{"compound": "silver tungsten sulfide (Ag2WS4)", "space_group": "P-42m, no. 111", "method": "r2SCAN + SOC", "r2SCAN gap with the coupling [eV]": 1.22}
{"compound": "AgBaLiGeS4", "space_group": "I-4, no. 82", "method": "r2SCAN + SOC", "r2SCAN gap with the coupling [eV]": 1.84}
{"compound": "HfInCuSe2S", "space_group": "Cmcm, no. 63", "method": "r2SCAN + SOC", "r2SCAN gap with the coupling [eV]": 0.72}
{"compound": "Ge2SiF8", "space_group": "C2/m, no. 12", "method": "r2SCAN + SOC", "r2SCAN gap with the coupling [eV]": 5.36}
{"compound": "C17H12F3NO2", "space_group": "P-1, no. 2", "method": "r2SCAN + SOC", "r2SCAN gap with the coupling [eV]": 3.17}
{"compound": "Tl3CsBr4", "space_group": "Cmmm, no. 65", "method": "r2SCAN + SOC", "r2SCAN gap with the coupling [eV]": 2.55}
{"compound": "ZnTlBr3", "space_group": "P1, no. 1", "method": "r2SCAN + SOC", "r2SCAN gap with the coupling [eV]": 3.49}
{"compound": "thallium bismuth telluride (TlBiTe2)", "space_group": "R-3m, no. 166", "method": "r2SCAN + SOC", "r2SCAN gap with the coupling [eV]": 0.05}
{"compound": "mercurous nitrite (HgNO2)", "space_group": "P2_1/c, no. 14", "method": "r2SCAN + SOC", "r2SCAN gap with the coupling [eV]": 2.23}
{"compound": "C18H8BrClF2O3", "space_group": "P-1, no. 2", "method": "r2SCAN + SOC", "r2SCAN gap with the coupling [eV]": 2.22}
{"compound": "paraelectric hexagonal GaYO3", "method": "r2SCAN + SOC", "r2SCAN gap with the coupling [eV]": 3.29}
{"compound": "K3BP2", "space_group": "C2/c, no. 15", "method": "r2SCAN + SOC", "r2SCAN gap with the coupling [eV]": 2.03}
{"compound": "RbAtBr4", "space_group": "C2/c", "method": "r2SCAN + SOC", "r2SCAN gap with the coupling [eV]": 1.92}
{"compound": "RhTeI", "space_group": "P21/m", "method": "r2SCAN + SOC", "r2SCAN gap with the coupling [eV]": 0.56}
{"compound": "Fr3Cu3Sb2", "space_group": "R-3m", "method": "r2SCAN + SOC", "r2SCAN gap with the coupling [eV]": 1.44}
{"compound": "BiTlFr2I6", "space_group": "Fm-3m, no. 225", "method": "r2SCAN + SOC", "r2SCAN gap with the coupling [eV]": 0.09}
{"compound": "BSeF", "space_group": "P2_1/m, no. 11", "method": "r2SCAN + SOC", "r2SCAN gap with the coupling [eV]": 2.29}
{"compound": "C7H5Cl2O2Re", "space_group": "P2_1/m, no. 11", "method": "r2SCAN + SOC", "r2SCAN gap with the coupling [eV]": 2.03}
{"compound": "Sn2Ag14Te9", "space_group": "P-1, no. 2", "method": "r2SCAN + SOC", "r2SCAN gap with the coupling [eV]": 0.48}
{"compound": "S4I2O15", "space_group": "P1, no. 1", "method": "r2SCAN + SOC", "r2SCAN gap with the coupling [eV]": 2.71}
{"compound": "SnAu2BaS4", "space_group": "C222_1, no. 20", "method": "r2SCAN + SOC", "r2SCAN gap with the coupling [eV]": 0.94}
{"compound": "InPS4", "space_group": "P-42c", "measured": "InPS4 (I-4): band gap 3.44 eV", "method": "r2SCAN + SOC", "r2SCAN gap with the coupling [eV]": 2.49}
{"compound": "C9H7FN2O", "space_group": "P212121", "method": "r2SCAN + SOC", "r2SCAN gap with the coupling [eV]": 3.42}
{"compound": "C12H9Cl4NO", "space_group": "P-1, no. 2", "method": "r2SCAN + SOC", "r2SCAN gap with the coupling [eV]": 3.69}
{"compound": "C13H10O5", "space_group": "P-1, no. 2", "method": "r2SCAN + SOC", "r2SCAN gap with the coupling [eV]": 2.66}
{"compound": "Ag2RbBr2Cl", "space_group": "P2_1/m, no. 11", "method": "r2SCAN + SOC", "r2SCAN gap with the coupling [eV]": 2.16}
{"compound": "Bi4Al2Ba3", "space_group": "C2/c, no. 15", "method": "r2SCAN + SOC", "r2SCAN gap with the coupling [eV]": 0.30}
{"compound": "Ge8Se7S", "space_group": "P-1", "method": "r2SCAN + SOC", "r2SCAN gap with the coupling [eV]": 1.08}
{"compound": "PbBa2TeO6", "space_group": "C2/m, no. 12", "method": "r2SCAN + SOC", "r2SCAN gap with the coupling [eV]": 2.23}
{"compound": "CsY(SO4)2", "space_group": "P-3", "method": "r2SCAN + SOC", "r2SCAN gap with the coupling [eV]": 6.45}
{"compound": "C4H11ClSi", "space_group": "Pna2_1, no. 33", "method": "r2SCAN + SOC", "r2SCAN gap with the coupling [eV]": 5.78}
{"compound": "Cu2CeSr2S5", "space_group": "C2/m, no. 12", "method": "r2SCAN + SOC", "r2SCAN gap with the coupling [eV]": 0.26}